Ti2SSe3 (P-1, triclinic) was studied in r2SCAN+rVV10, where its ΔEf equals -1.37 eV per atom.
Pt3Sn4 (C2/m, monoclinic) was studied in MACE-MPA-0 (machine-learned potential), where its Debye temperature from elastic constants equals 186.0 K.
InRhTe2 (R-3m, rhombohedral) (keeping the AuRhTe2 lattice) was studied in HSE12s, where its density of electronic states g(E) within roughly 0.2 eV on either side of the Fermi level equals 0.351 states/eV per atom and its average band velocity magnitude at EF equals 6.621 10⁵ m/s.
MoB3 (R-3m) (+2.4% biaxial strain in the (0001) plane) was studied in r2SCAN, where its strain along the (0001) plane normal equals -1.666 %.
NiAuIn (Imma, orthorhombic) was studied in SevenNet-0 (machine-learned potential) (remark: doubtful: it relaxed to a cell whose proportions differ from the given one's by over 8%; without LO-TO splitting), where its top zone-centre optical mode equals 253 cm-1.
YScIn2N4 (P4/mmm) (+3.6% biaxial strain in the (001) plane) was studied in PET-OMAD-S (machine-learned potential) (remark: without LO-TO splitting), where its top zone-centre optical mode equals 542 cm-1.
InSbS4 (P2/m, monoclinic) (-1% [010] uniaxial strain) was studied in rVV10, where its E_strained − E_unstrained equals 0.707 meV/atom and its uniaxial stress σ (positive in tension) equals -0.970 GPa.
Within LDA, Cu2ZnSnS4 (I-42m) is found to have a volume per atom of 18.8 Å^3/atom. In the lab, Cu2ZnSnS4 (I-4) shows a volume of 20.02 Å³/atom (293 K, diffraction).